Compound	Symmetry	System	Functional	Result	measured
Rb4KTlCd2Ga2Se8	P1	-	DFT-HSE06	calculated minimum direct band gap 3.20 eV; mass density 4.43 g/cm3; energy relative to competing phases -6 meV per atom	-
GaSiAsSe	C2/m	-	DD-r²SCANH with spin-orbit coupling	difference between the lowest direct and fundamental band gaps (E_dir − Eg) in DD-r2SCANH 0.00 eV	-
Sr5Sb2O2	Ima2	-	r²SCAN+rVV10	calculated E_gap 1.68 eV	-
ZrNb2C3	Immm	-	DFT-r2SCAN	volume per atom 11.8 Å^3/atom	-
Sr3(BO3)P	P63/mmc	(10-12) surface	DFT-r2SCAN	surface energy σ 0.88 J m-2	-
(110)-oriented Sr2NbO4 surface	I4/mmm	-	DFT-PBEsol	electron work function 3.26 eV	-
hafnium oxysulfide	P2_13	-	r²SCAN+rVV10	E_form -2.85 eV/atom	-
(311)-oriented GeMo4Se8 surface	F-43m	-	r²SCAN+rVV10	surface energy σ 0.79 J m-2	-
BaPbAl4O8	Ama2	-	DD-RSH-CAM with spin-orbit coupling	calculated energy by which the lowest direct gap exceeds the band gap with the DD-RSH-CAM functional 0.18 eV	-
(111)-oriented CsHgAlSe3 surface	C2/c	-	DFT-r2SCAN	E_vac − E_VBM 4.25 eV	-
AgTe3	R-3m	-	r²SCAN+rVV10	calculated E_gap 0.00 eV	AgTe3 (phase not stated): band gap 0 eV (a metal, no gap)
Ba2PdTiO5	P4/mmm	-	r²SCAN+rVV10	bulk elastic modulus 155 GPa	-
zinc cyanamide	P4_2/mmc	-	DD-r²SCANH with spin-orbit coupling	calculated E_gap 4.74 eV	ZnCN2 (I-42d): band gap 4.32 eV (indirect gap)
Ca3Hf2Ge2Mo3O20	C2/c	-	r²SCAN with the gap of HSE06, with independent particles	largest principal value of the long-wavelength refractive index n∞ 2.06; WDD single-effective-oscillator energy Eo 9.3 eV	-
Au2Zn3	P-3m1	(01-11) surface	r²SCAN+rVV10	surface energy σ 0.94 J m-2	-
Rb2GaAlSn4	P21	temperature: 900, bands: hse06, carriers: holes, doping: 19	strained cells' levels (r²SCAN, without spin-orbit coupling)	deformation potential constant for holes 2.0 eV	-